Calculated properties

SevenNet-l3i5 (machine-learned potential) run on NaZnAsO4 (I-4) finished: volume per atom = 15 Å^3/atom
HSE06 run on Al4ZnAs4Se (#160) finished: volume per atom = 23 Å^3/atom
PET-OMat-S (machine-learned potential) run on Sr4Mg4Ga3Sn (Pm) finished: volume per atom = 28 Å^3/atom
SG4 run on Sr4Al3Ga3 intermetallic (#38) finished: volume per atom = 28 Å^3/atom
PET-MAD-S 1.6 (machine-learned potential) run on CdMgSeTe (#160) finished: volume per atom = 31 Å^3/atom
SevenNet-l3i5 (machine-learned potential) run on Ba2CaSeO6 (Fm-3m) finished: volume per atom = 14 Å^3/atom
MACE-MPA-0 (machine-learned potential) run on HgGePAs (#9) finished: volume per atom = 24 Å^3/atom
r2SCAN run on Hg2ZnMg3Sr3Ba3N3 (#47) finished: volume per atom = 26 Å^3/atom
r2SCAN run on copper tin bismuth selenide (CuSnBiSe3) (#11) finished: volume per atom = 26 Å^3/atom
r2SCAN run on YSc2Sb3 (I4/mmm) finished: volume per atom = 27 Å^3/atom
r2SCAN run on CdLi2SiTe4 (#121) finished: volume per atom = 31 Å^3/atom
PBEsol run on Ta3Cu2Al3 (P3m1) finished: volume per atom = 16 Å^3/atom
SevenNet-l3i5 (machine-learned potential) run on lanthanum yttrium indium selenide (La2YIn3Se6) (#12) finished: volume per atom = 32 Å^3/atom
vdW-DF2 run on AgZn2 intermetallic (#194) finished: volume per atom = 16 Å^3/atom
HSE06 run on HfZr2Co intermetallic (#36) finished: volume per atom = 20 Å^3/atom
r2SCAN+D3(BJ) run on 2H-WSe2 (#194) finished: volume per atom = 21 Å^3/atom [experiment: volume 20.15 Å³/atom (diffraction)]